First-principles data

| Formula | Space group | Case | Functional | Remark | Result | observed |
|---|---|---|---|---|---|---|
| NbTa₃S₈ | - | 2D form, biaxially strained in plane by +1% | DFT (PBEsol) | - | average nearest-neighbor distance ⟨dNN⟩ 2.464 angstrom; thickness between the outermost atoms 3.114 angstrom; distance from sulfur to the closest atom in its first coordination shell 2.458 angstrom; longest center-to-vertex distance in the S coordination polyhedron 2.485 angstrom | - |
| Ag₄LaCaGe₄ | C2/m | - | PET-OMAD-S (machine-learned potential) | - | minimum optical phonon frequency ω_min at the Γ point (imaginary modes negative) 53.43 1/cm | - |
| Sn₂MgO₃ | - | 2D form, uniaxial strain of +2% parallel to the shortest primitive vector | r2SCAN meta-GGA | - | electron effective mass 0.83 m0 | - |
| AlGaIn₂N₄ | P3m1 | +0.5% isotropic strain within the (0001) plane | DFT-LDA | - | orientationally averaged effective hole mass (harmonic average) 0.290 m0 | - |
| AlNb₃C₂N₂ | Cm | - | DFT (PBEsol) | - | mass density 6.962 g/cm3; average nearest-neighbor distance ⟨dNN⟩ 2.148 angstrom; lattice constant a 7.704 angstrom; b-axis length 2.976 angstrom; unit-cell parameter c 7.466 angstrom; β (conventional cell) 94.58 degrees | - |
| ScDyTe₂ | R-3m | - | SevenNet-0 (machine-learned potential) | - | formation energy from the elements -1.26 eV per atom | - |
| rhombohedral SbI3 | R-3 | +1% biaxial strain in the (0001) plane | PBE+D3(BJ) | - | V/N 40.9 Å^3/atom | unstrained SbI3 (R-3): volume 42.20 Å³/atom (diffraction) |
| GeSi₂ | P-3m1 | -1% isotropic strain within the (0001) plane | Tersoff (force field) | without LO-TO splitting | highest-frequency Γ mode without LO–TO splitting 524 1/cm | - |
| TiBaO₃ | Amm2 | at 10 gigapascals | DFT (PBEsol) | - | ΔV/V0 -6.002 % | - |
| Bi₂AlGa | Pmc2₁ | - | r2SCAN meta-GGA | - | mass density 6.649 g/cm3; average nearest-neighbor distance ⟨dNN⟩ 2.747 angstrom; lattice constant a 4.484 angstrom; b-axis length 7.756 angstrom; unit-cell parameter c 7.391 angstrom; average nearest-neighbor distance at the 4-coordinate Bi site 2.753 angstrom | - |
| Pd₂TaHfSi₄ | Pm | +1% isotropic strain within the (100) plane | r2SCAN meta-GGA | - | V/N 16.1 Å^3/atom | - |
| RuTiO₄ | P2₁/c | at 10 gigapascals | BLYP | - | magnetic moment per atom 0.02 μB/atom | - |
| W₂NbTaO₈ | Cmm2 | -2% isotropic strain within the (010) plane | PET-OMat-S (machine-learned potential) | doubtful: it relaxed to a cell whose proportions differ from the given one's by over 8% | V/N 12.2 Å^3/atom | - |
| ZnMg₃S₃Se | Pmm2 | (001)-plane biaxial strain: -3%, cell clamped out of plane | DFT (PBEsol) | - | total (electronic + ionic) dielectric constant 7.0 | - |
| CaC₂ | P-1 | relaxed from P-1 polymorph 2 | WC | doubtful: it includes the strain energy of another functional's geometry | relative energy vs. the I4/mmm polymorph 9.21 meV atom⁻¹ | - |
| Ga₂InAlS₆ | R3 | +1.2% isotropic strain within the (0001) plane | PET-OMat-S (machine-learned potential) | - | V/N 19.8 Å^3/atom | - |
| Al₂BN₃ | - | 2D form, biaxially strained in plane by -1% | PET-MAD-S 1.6 (machine-learned potential) | - | minimum optical phonon frequency ω_min at the Γ point (imaginary modes negative) 136.2 1/cm | - |
| W₂ZrTa | P2/m | - | AM05 | doubtful: it includes the strain energy of another functional's geometry | formation energy from the elements 0.10 eV per atom | - |
| Ga₂AlSbAs₂ | P3m1 | +3% isotropic strain within the (10-10) plane | PET-MAD-S 1.6 (machine-learned potential) | - | E(ε) − E(0) 16.81 meV atom⁻¹; average in-plane normal stress (+ tensile, − compressive) 3.491 GPa | - |
| Ba3ICl5 | - | sheet | HSE06@PBE | - | calculated band gap 5.92 eV | - |
| NiCoFePt | Pmm2 | - | r2SCAN meta-GGA | - | magnetic moment per atom 1.48 μB/atom | Fe0.25Co0.25Ni0.25Pt0.25 (alloy, Fm-3m): saturation moment per atom 1.464 μB (magnetization isotherm at 50 K) |
| TiSnBa₂O₆ | P4mm | - | HSE06 hybrid DFT | - | calculated band gap 3.76 eV | - |
| TaNb5AsP5 | Cm | +0.75% shear strain between [001] and [010] | DFT (PBEsol) | - | average nearest-neighbor distance ⟨dNN⟩ 2.519 angstrom; distance from phosphorus to the closest atom in its first coordination shell 2.509 angstrom; longest center-to-vertex distance in the P coordination polyhedron 2.556 angstrom | - |
| Cd2SSe | P3m1 | at 10 GPa | DFT (PBE) | - | lattice constant a 4.147 angstrom; unit-cell parameter c 18.88 angstrom; mass density 5.950 g/cm3; average nearest-neighbor distance ⟨dNN⟩ 2.493 angstrom; average distance from the Cd site to its first coordination shell 2.534 angstrom | - |
| MnCoS | P-43m | - | SCAN | - | magnetic moment per atom 1.32 μB/atom | - |
| MgScGaO4 | R3m | +3% uniaxial strain along [0001] | TPSS | doubtful | orientationally averaged effective hole mass (harmonic average) 2.529 m0 | - |
| BiSbSe₃ | R3m | -1% strain applied along the [11-20] axis | DFT-LDA | - | E(ε) − E(0) 0.622 meV atom⁻¹; uniaxial stress (+ tensile, − compressive) -0.742 GPa | - |
| AlGa₂Sb₃ | Imm2 | - | GW (G₀W₀@PBE) | - | calculated smallest valence-to-conduction band gap at the same k-point 0.879 eV | - |
| InCu₂ScO₄ | C2/m | -2.25% isotropic strain within the (001) plane | DFT (PBEsol) | - | longest center-to-vertex distance in the O coordination polyhedron 1.804 angstrom; relative change in the (001) interplanar spacing 2.565 % | - |
| hexagonal La₂O₃ | P-3m1 | -3% isotropic strain within the (0001) plane | DFT-LDA | - | electron effective mass 1.20 m0 | - |
| BiLi₆As | P4/mmm | - | DFT (PBEsol) | - | orientationally averaged effective hole mass (harmonic average) 0.268 m0; GH 27.75 GPa; Young's modulus (Voigt–Reuss–Hill average) 65.71 GPa; elastic constant C11 88.96 GPa; elastic constant C12 -11.54 GPa | - |
| CoFeB | Fmmm | - | revPBE | - | magnetic moment per atom 1.01 μB/atom | - |